When cubic Cd3ZnSe4 in P-43m, #215 (wavelength: 450, thickness: 1000, diameter: 30, bias: 2, gap: HSE06, bands: semilocal) is calculated with HSE06, with r²SCAN's spin-orbit correction, the computed band gap in the photodiode is 1.58 eV. When orthorhombic Pd14Ru2NTe16 in Amm2, #38 (treated as non-magnetic) is calculated with r2SCAN meta-GGA, the density is 8.82 g/cm³, the cohesive energy is 3.61 eV/atom and the states at Fermi level is 0.50 per eV per atom. We ran r²SCAN+rVV10 on tetragonal Ag3BiTe4 in I-42m, #121 and found that its density is 6.50 g/cm³, its energy above competing phases is 135 meV/atom, its cohesive energy is 2.75 eV/atom and its states at Fermi level is 0.46 per eV per atom. When the (11-20) facet of hexagonal Hf2Ni3Si in P6_3/mmc, #194 (treated as non-magnetic) is calculated with r2SCAN meta-GGA, the work function is 4.53 eV. When LiZrGa2 in P4/mmm is calculated with r2SCAN meta-GGA, the formation energy is -0.53 eV per atom. We ran DFT-LDA on hexagonal BaPt3Ga2 in P6/mmm, #191 and found that its volume is 18.2 Å³ per atom. When MgZn3O4 in Cm is calculated with r²SCAN+rVV10, the density is 5.03 g/cm³, the energy above competing phases is 31 meV/atom and the cohesive energy is 4.24 eV/atom. When ε-Ag2V4O11 is calculated with r2SCAN meta-GGA, the volume is 12.0 Å³ per atom. Measurements on it find a volume of 12.13 Å³/atom (diffraction). We ran GGA-PBEsol on cubic Sc32AuSb31 in Im-3m, #229 and found that its formation energy is -0.68 eV per atom. We ran r²SCAN+rVV10 on orthorhombic Sb3AsS6 in Pmc2_1, #26 and found that its computed least direct gap is 1.05 eV. When orthorhombic CeSi in Pnma, #62 is calculated with r²SCAN+rVV10 (remark: the magnetic order is undecided), the largest atomic moment is 1.03 μB, the magnetisation is 0.00 T, the size of the spin polarisation at Fermi level is 0.00 % and the lead of parallel spins over the best other order is -3 meV per magnetic atom. Measurements on CeSi (Pnma) find a saturation moment per atom of 0.875 μB (orthorhombic FeB-type, single crystal). When rhombohedral MgTiN2 in R-3m, #166 is calculated with HSE06 with spin-orbit coupling where it matters, at 300 K, the density-of-states mass of the electrons in HSE06 is 1.20 mₑ. We ran r2SCAN meta-GGA on orthorhombic Ag3SbS4 in Pmn2_1, #31 (temperature: 300, carriers: electrons, doping: 19) and found that its mobility of electrons at 300 K by AMSET along the second-best axis is 394 cm²/(V s), its share of polar phonons in the pure crystal's scattering of electrons at 300 K is 90 %, its rate at which polar phonons scatter electrons in the pure crystal at 300 K is 24.9 per ps, its mobility with 10¹⁹ electrons per cm³ at 300 K by AMSET is 337 cm²/(V s), its conductivity with 10¹⁹ electrons per cm³ at 300 K by AMSET is 540 S/cm and its peak power factor with electrons at 300 K by AMSET along the best axis is 6.4 μW/(cm K²). We ran r2SCAN meta-GGA on the (131) facet of monoclinic Ba3CuGa2 in C2/c, #15 and found that its work function is 2.69 eV. When the (011) facet of orthorhombic SrZn2 in Imma, #74 is calculated with r2SCAN meta-GGA (remark: on (011), C next to Sr, H to Sr and Zn), the barrier to splitting adsorbed CH4 in r2SCAN is 1.35 eV, the barrier to splitting gaseous CH4 in r2SCAN is 1.22 eV, the energy of CH4's fragments side by side in r2SCAN is 0.57 eV and the transition-state energy for splitting CH4 in r2SCAN is 1.22 eV. We ran B3LYP on triclinic Ca7Zn24GeO32 in P1, #1 and found that its computed band gap is 2.00 eV.